Calculated properties

When SiC (3C (zinc blende), F-43m) is measured, the highest zone-centre phonon is 797.5 cm⁻¹ (292 K, FTIR reflectance). Calculations on SiC (P4_2/mnm, #136) with GAM (remark: without LO-TO splitting) yield a highest zone-center phonon of 910 cm-1.